{"compound": "MoSi2-type Cr2Al", "method": "r2SCAN", "remark": "without LO-TO splitting", "highest zone-center phonon frequency [cm⁻¹]": 407}
{"compound": "In5Sb3S3", "space_group": "Pmm2", "system": "on the lattice of In5Sb3Se3", "method": "r2SCAN", "remark": "without LO-TO splitting", "highest zone-center phonon frequency [cm⁻¹]": 363}
{"compound": "rhombohedral Ga3 In2 P4 Sb1", "space_group": "R3m", "method": "SOGGA", "remark": "without LO-TO splitting", "highest zone-center phonon frequency [cm⁻¹]": 364}
{"compound": "orthorhombic Al9 Mo2 Ti1", "space_group": "Fmmm", "method": "PBEsol", "remark": "without LO-TO splitting", "highest zone-center phonon frequency [cm⁻¹]": 406}
{"compound": "monoclinic Cl2 I1 In1", "space_group": "C2/m", "method": "LDA", "remark": "without LO-TO splitting", "highest zone-center phonon frequency [cm⁻¹]": 358}
{"compound": "La3Y3Hg3Mg2Al", "space_group": "Imm2", "method": "MACE-MPA-0 (machine-learned potential)", "remark": "without LO-TO splitting", "highest zone-center phonon frequency [cm⁻¹]": 217}
{"compound": "SO2", "space_group": "P1", "system": "at 2 GPa", "method": "rVV10", "remark": "without LO-TO splitting", "highest zone-center phonon frequency [cm⁻¹]": 1207, "observed": "SO2 (Aea2) at ambient pressure: highest zone-centre phonon 1322 cm⁻¹ (infrared absorption)"}
{"compound": "tetragonal Ni2 Rh1 Sc3", "space_group": "P4/mmm", "method": "SevenNet-l3i5 (machine-learned potential)", "remark": "without LO-TO splitting", "highest zone-center phonon frequency [cm⁻¹]": 270}